Simulation summary

When Ni3In2Te2 (R-3m) is calculated with r2SCAN+rVV10 (remark: doubtful: it includes the strain energy of another functional's geometry), the formation energy is -0.15 eV/atom.
When the rubidium thallium sulfide RbTlS5 (Cm) is calculated with MACE-MPA-0 (machine-learned potential) (remark: doubtful: it relaxed to a cell whose proportions differ from the given one's by over 8%; without LO-TO splitting), the highest zone-center phonon is 454 cm-1.
When the Ba-Ni-In compound BaNiIn (P6_3/mmc) is calculated with PBEsol, the lowest optical phonon at the zone centre (negative if imaginary) is 55.15 cm⁻¹.
We ran HSE06 on Sr2Mg2Au2Si3Ge (C2) and found that its calculated band gap is 0.00 eV.
We ran PBEsol on the magnesium tin oxide MgSn3O4 (Cmcm) and found that its lowest optical phonon at the zone centre (negative if imaginary) is -118.3 cm⁻¹.
We ran RPA@r2SCAN on the scandium niobium boride Sc2NbB6 (P6/mmm) and found that its formation energy is -0.93 eV/atom.
When TiNbSi2As2 (P4mm) is calculated with r2SCAN, the volume is 15.9 Å³/atom.
We ran PET-OMat-S (machine-learned potential) on Cd5S4Se (R3m) (at 8 GPa) (remark: without LO-TO splitting) and found that its highest zone-center phonon is 330 cm-1.
We ran SCAN+rVV10 on CsKBrI (R3m) and found that its calculated band gap is 4.30 eV.
We ran r2SCAN on Sc2SeS (P63/mmc) and found that its resistivity at 300 K is 43.2 μΩ cm.
We ran r2SCAN on the lutetium lead oxide Lu2Pb2O7 (Fd-3m) (same cell size and shape as Lu2Sn2O7) and found that its static dielectric constant is 16.3.
We ran SevenNet-l3i5+D3(BJ) (machine-learned potential) on the cadmium aluminum chloride CdAlCl4 (P-1) and found that its formation energy is -1.39 eV/atom.
We ran PBEsol on Nb4GaC2P (P-6m2) and found that its volume is 13.8 Å³/atom.
When Al2AsSb (Pmn2_1) (same cell size and shape as Ga2AsSb) is calculated with HSE06, the calculated smallest direct gap is 1.484 eV.
When Ta5Mo (Cmmm) is calculated with HSE06, the volume is 17.6 Å³/atom.
When AlN (aluminum nitride) (-3.6% biaxial strain parallel to (10-10)) is calculated with HSE06, the calculated band gap is 5.88 eV. Measurements on unstrained AlN (P63mc) find a band gap of 6.1 eV.
When the Ba-Pd-Sn compound BaPd2Sn2 (C2/m) is calculated with MACE-MPA-0 (machine-learned potential), the lowest optical phonon at the zone centre (negative if imaginary) is 57.90 cm⁻¹.
We ran BEEF-vdW on Ga4NAs2Sb (I-4) and found that its lowest optical phonon at the zone centre (negative if imaginary) is 75.26 cm⁻¹.
We ran r2SCAN+rVV10 on WTaTiC3 (P-6) and found that its formation energy is -0.20 eV/atom.
We ran r2SCAN+rVV10 on the indium gallium telluride InGaTe2 (P3m1) (+2.4% biaxial strain parallel to (0001)) (remark: doubtful: the gap is so narrow that the bands may be crossed or inverted) and found that its calculated smallest direct gap is 0.127 eV.
When Ti2VSi6 (C222) is calculated with PBEsol, the resistivity at 300 K is 13.6 μΩ cm.
When the Li-Hf-Zn compound Li2HfZn3 (P4/mmm) is calculated with PET-OMAD-S (machine-learned potential), the formation energy is -0.16 eV/atom.
When Be3N2 (beryllium nitride) (P6_3/mmc) (+2.4% biaxial (0001) strain at constant perpendicular cell length) is calculated with LDA, the calculated smallest direct gap is 5.527 eV. Experiment gives Be3N2 (Ia-3) a band gap of 3.8 eV (film, ellipsometry).
We ran HSE06 on the palladium platinum antimonide PdPt2Sb2 (R-3m) (uniaxial strain ε = -2% along [1-100]) and found that its density of states within about 0.2 eV of the Fermi level is 0.323 states/eV per atom, its energy relative to the unstrained cell is 1.712 meV/atom and its uniaxial stress, positive in tension is -1.293 GPa.
When the barium copper selenide Ba2CuSe3 (Immm) is calculated with PBEsol, the density of states within about 0.2 eV of the Fermi level is 0.123 states/eV per atom, the shear modulus (Hill average) is 22.51 GPa, the Young's modulus (Hill average) is 57.75 GPa, the Poisson's ratio (Hill average) is 0.283, the longitudinal speed of sound in a polycrystal is 3.677 km/s and the transverse speed of sound in a polycrystal is 2.024 km/s.
We ran PBEsol on the scandium aluminum carbide ScAl3C3 (P6_3/mmc) (remark: without LO-TO splitting) and found that its highest zone-center phonon is 786 cm-1.
We ran PET-OMAD-S (machine-learned potential) on the Ti-Ta-Nb-Ir compound TiTaNbIr (F-43m) and found that its lowest optical phonon at the zone centre (negative if imaginary) is 143.3 cm⁻¹.
When HfS (hafnium monosulfide) (I4_1md) is calculated with r2SCAN (remark: without LO-TO splitting), the highest zone-center phonon is 361 cm-1.
We ran r2SCAN on the aluminum indium tungsten oxide AlInWO6 (P312) and found that its calculated band gap is 2.71 eV.
When MgTi2Zn (P4mm) is calculated with WC, the formation energy is -0.07 eV/atom.
We ran PET-MAD-S 1.6 (machine-learned potential) on Al3In5 (Amm2) and found that its formation energy is 0.19 eV/atom.
When the copper indium scandium oxide Cu2InScO4 (C2/m) is calculated with PBEsol, the formation energy is -1.79 eV/atom.